Computed values

LaTiNi2Ge2 (P-3m1), (11-20) surface, 8.2 Å film by DFT (PBEsol) → average DOS within approximately ±0.2 eV of the Fermi level 0.966 states/eV per atom
Y3NiGa3Si2 (P-62m, hexagonal), (10-10) facet, 5.9 Å slab by DFT (PBEsol) → surface energy γ 1.28 J/m2
MnGa12 (Im-3, cubic) by MACE-MPA-0 (machine-learned potential) → polycrystalline longitudinal sound velocity 3.418 km s⁻¹, polycrystalline transverse sound velocity 1.698 km s⁻¹, ΘD (elastic) 218.2 K
Ba2ZrSnO6 (Fm-3m, cubic), P_O defect, 1-in-24 replacement by DFT (PBEsol) → substitutional energy 7.61 eV
Ti2RhPtAg2Al2 (P-4m2) by DFT (PBEsol) → average DOS within approximately ±0.4 eV of the Fermi level 0.600 states/eV per atom
Zr2N2S (P-3m1) by DSH → calculated widest band gap in the vicinity of the Fermi level 1.520 eV, calculated energy of the lowest unoccupied state relative to the highest occupied state 1.520 eV [measured: Zr2N2S (P63/mmc): optical gap 2.9 eV (film, nanostructure, 99 nm, ellipsometry)]
Mg9LaRh3 (P-1, triclinic), V_Rh^{0} defect (next to 10 Mg), supercell of 26 atoms by MS-B86bl → average DOS within approximately ±0.4 eV of the Fermi level 0.614 states/eV per atom
NbCoSi (P4/nmm, tetragonal) by MACE-MPA-0 (machine-learned potential) → lowest q = 0 optical phonon frequency ν_opt (minus sign if imaginary) 117.5 cm⁻¹